Computed values

- berthierite (FeSb$_2$S$_4$) (Pnma): optB88-vdW local spin moment on Fe 0.00 μ_B
- tetragonal diiron boride: vdW-DF-cx local spin moment on Fe 1.78 μ_B; vs observed: ordered moment = 1.9 μB (tetragonal CuAl2-type, for Fe)
- Fe3Al2Si4 (Cmcm): HSE06+D3 local spin moment on Fe 0.00 μ_B
- Sr-122 (SrFe$_2$As$_2$) (I4/mmm): DFT (PBEsol) local spin moment on Fe 0.00 μ_B; vs observed: ordered moment = 1.01 μB (for Fe, in the slightly orthorhombic phase below 205 K, at 1.5 K, by neutron diffraction, on a powder)